* heazlewoodite (Ni3S2), (0001)-oriented surface, slab thickness = 11.7 Å: r²SCAN+rVV10 calculated bandgap energy 0.00 eV [measured: bulk Ni3S2 (R32): band gap 0 eV (a metal, no gap)]
* LaSi2NbO8 (I-4m2, tetragonal), (100)-oriented surface, slab thickness = 6.9 Å: DFT (PBEsol) calculated bandgap energy 2.63 eV
* GaTaAs (C2, monoclinic), (001)-oriented surface, slab thickness = 18.0 Å: DFT-LDA calculated bandgap energy 0.00 eV
* AgMg (R-3m, rhombohedral), (11-20)-oriented surface, slab thickness = 6.0 Å: DFT-LDA calculated bandgap energy 0.00 eV [measured: bulk AgMg (Pm-3m): band gap 0 eV (metallic, no gap)]
* zinc-blende InP (F-43m), (110) surface, 8.3 Å film: HSE06@PBE calculated bandgap energy 1.96 eV [measured: bulk InP (zinc blende, F-43m): band gap 1.34 eV (300 K)]
* Sn2Au2ScLu (P-4m2, tetragonal): hybrid DFT (HSE06) calculated bandgap energy 0.24 eV
* Al4GaAs5 (I-4, tetragonal), (100)-oriented surface, slab thickness = 13.5 Å: hybrid DFT (HSE06) calculated bandgap energy 1.09 eV
* TiO2 (P42/nmc, tetragonal): HSEsol calculated bandgap energy 3.92 eV [measured: TiO2 (phase not stated): band gap 3.0 eV (bulk)]
* BaNbSbO6 (P312): GW (G0W0 from PBE) calculated bandgap energy 4.12 eV
* β-tin Si (I41/amd, tetragonal), (001)-oriented surface, slab thickness = 6.6 Å: DFT-LDA calculated bandgap energy 0.00 eV [measured: bulk Si (Fd-3m): band gap 1.11 eV (indirect)]
* C11b NbSi2, (100)-oriented surface, slab thickness = 4.9 Å: DFT (r2SCAN) calculated bandgap energy 0.00 eV [measured: bulk NbSi2 (phase not stated): band gap 0 eV (metallic, no gap)]
* wurtzite GaN, (10-10)-oriented surface, slab thickness = 11.0 Å: DFT-LDA calculated bandgap energy 1.63 eV [measured: bulk GaN (P63mc): band gap 3.4 eV (bulk)]